DFT results

## D03 Fe3Ga (Fm-3m), at 6 GPa
HISS results
electronic density of states near the Fermi level (within about 0.2 eV): 0.299 states/eV per atom
spin polarization near E_F: -33.13 %
maximum atom-resolved spin moment: 3.258 Bohr magnetons
lab value: Fe3Ga (Fm-3m) at ambient pressure: ordered moment 2.5 μB (for Fe)

## Ta5Ru (Cmmm)
HISS results
electronic density of states near the Fermi level (within about 0.2 eV): 0.711 states/eV per atom

## VAu2 (Immm)
vdW-DF-cx results
remark: not the ground state; doubtful: it relaxed to a cell whose proportions differ from the given one's by over 8%
electronic density of states near the Fermi level (within about 0.2 eV): 1.196 states/eV per atom
mean Fermi velocity ⟨v_F⟩: 2.105 10⁵ m/s
spin polarization near E_F: 75.15 %
maximum atom-resolved spin moment: 1.740 Bohr magnetons

## Ba2LiAuAs2 (P-6m2), (10-10) in-plane biaxial strain of +2%
PBEsol results
electronic density of states near the Fermi level (within about 0.2 eV): 0.023 states/eV per atom
strain energy: 5.994 meV atom⁻¹
average in-plane normal stress (+ tensile, − compressive): 1.776 GPa

## CaAg4P2 (Cmmm)
rev-vdW-DF2 results
electronic density of states near the Fermi level (within about 0.2 eV): 0.260 states/eV per atom

## PtNi5 (Cmmm), at the lattice parameters of CoNi5
PBEsol results
electronic density of states near the Fermi level (within about 0.2 eV): 1.509 states/eV per atom
spin polarization near E_F: -66.68 %
maximum atom-resolved spin moment: 0.648 Bohr magnetons

## TaW2Ti (Imm2)
HSEsol results
electronic density of states near the Fermi level (within about 0.2 eV): 0.684 states/eV per atom
mean Fermi velocity ⟨v_F⟩: 5.098 10⁵ m/s

## rock-salt InSe (Fm-3m), uniaxial ε_[001] = +3%, ε_⊥ = 0
r2SCAN-L results
electronic density of states near the Fermi level (within about 0.2 eV): 0.493 states/eV per atom
mean Fermi velocity ⟨v_F⟩: 8.044 10⁵ m/s
strain energy: 4.135 meV atom⁻¹
σ_uniaxial (tensile > 0): 1.476 GPa

## Ni2HfAs2 (P-3m1)
HSE06 results
electronic density of states near the Fermi level (within about 0.2 eV): 0.344 states/eV per atom

## Ti3Cu (Fm-3m)
LDA results
electronic density of states near the Fermi level (within about 0.2 eV): 1.493 states/eV per atom
mean Fermi velocity ⟨v_F⟩: 2.018 10⁵ m/s
maximum atom-resolved spin moment: 0.000 Bohr magnetons

## BaMgAl3 (I-4m2)
WC results
electronic density of states near the Fermi level (within about 0.2 eV): 0.367 states/eV per atom

## NbMoPd (P4/nmm), (001) in-plane biaxial strain of -1%
LDA results
electronic density of states near the Fermi level (within about 0.2 eV): 0.677 states/eV per atom

## Pt2Cd (P-3m1)
PBEsol results
electronic density of states near the Fermi level (within about 0.2 eV): 0.536 states/eV per atom
mean Fermi velocity ⟨v_F⟩: 6.156 10⁵ m/s
polarization-averaged intraband plasma energy: 6.316 eV
intraband plasma frequency ω_p (E ∥ ab): 7.058 eV
c-axis unscreened plasma energy: 4.475 eV
ρ_0λ averaged over transport directions: 8.765 10⁻¹⁶ Ω m²

## V2WMo (Fm-3m), pressurized to 1.5 GPa
v2-sregTM results
electronic density of states near the Fermi level (within about 0.2 eV): 0.775 states/eV per atom
mean Fermi velocity ⟨v_F⟩: 5.861 10⁵ m/s

## LaRhSn3 (I4mm)
r²SCAN results
electronic density of states near the Fermi level (within about 0.2 eV): 0.341 states/eV per atom
polarization-averaged intraband plasma energy: 3.487 eV
intraband plasma frequency ω_p (E ∥ ab): 3.424 eV
c-axis unscreened plasma energy: 3.610 eV
ρ_0λ averaged over transport directions: 24.72 10⁻¹⁶ Ω m²
in-plane ρλ product: 26.84 10⁻¹⁶ Ω m²

## BaCuInSn (R3m)
rev-vdW-DF2 results
electronic density of states near the Fermi level (within about 0.2 eV): 0.543 states/eV per atom
mean Fermi velocity ⟨v_F⟩: 4.167 10⁵ m/s